Simulation summary

[PBEsol] CsRbGeBr4 [I4mm], under biaxial strain of +1% in the (110) plane: volume = 37.0 Å³/atom
[vdW-DF2] PdAs2 [Pnnm]: volume = 21.7 Å³/atom [expt.: PdAs2 (Pa-3): volume = 17.81 Å³/atom (diffraction)]
[LC-ωPBE] NaCuAl2Se4 [I-4]: volume = 23.4 Å³/atom
[OFR2] TaSi [Pnma]: volume = 15.1 Å³/atom
[r²SCAN] Au2CaSiTe4 [I-42m]: volume = 32.3 Å³/atom
[PET-MAD-S 1.6 (machine-learned potential)] MgPt2Zn2Ga2 [R-3m]: volume = 15.9 Å³/atom
[PBEsol+U] Cd6TiO8 [Fm-3m]: volume = 13.3 Å³/atom
[r²SCAN] BaPbSe2 [P4/mmm]: volume = 33.1 Å³/atom